| formula | space group | system | method | volume [Å³ per atom] | observed |
|---|---|---|---|---|---|
| O6 Pb1 Sn1 Sr2 | Cm | - | SevenNet-l3i5+D3(BJ) (machine-learned potential) | 15.9 | - |
| CaFeCoSi2 | I-4m2 | - | DFT-PBEsol | 14.7 | - |
| In1 Li1 Pt1 Zr1 | F4̄3m | ε_biax = -1% in the (001) plane | DFT-r2SCAN | 17.1 | - |
| Ga1 Hf1 Rh1 Ru1 | F4̄3m | ε_biax = +1.5% in the (001) plane | DFT-PBEsol | 15.2 | - |
| 1T-VTe2 | P-3m1 | - | r2SCAN+D3(BJ) | 25.6 | VTe2 (C2/m): volume 24.47 Å³/atom (diffraction) |
| H4 Lu2 S2 Sr1 | I4/mmm | - | DFT-PBEsol | 14.1 | - |
| InSiP | R3m | - | PET-MAD-S 1.6 (machine-learned potential) | 23.7 | - |
| Mg3CdO4 | C2/m | - | DFT-r2SCAN | 10.3 | - |
| S3 Sn2 | C2/m | - | r2SCAN+rVV10 | 23.1 | S3 Sn2 (Pnma): volume 23.34 Å³/atom (diffraction) |
| GaAsS4 | I-4 | - | DFT-PBEsol | 23.3 | - |
| Cu3 Si1 | Pm3̄m | - | DFT-PBEsol | 11.5 | - |
| As4 Cd1 Si2 Zn1 | I4̄ | - | DFT-PBEsol | 22.5 | - |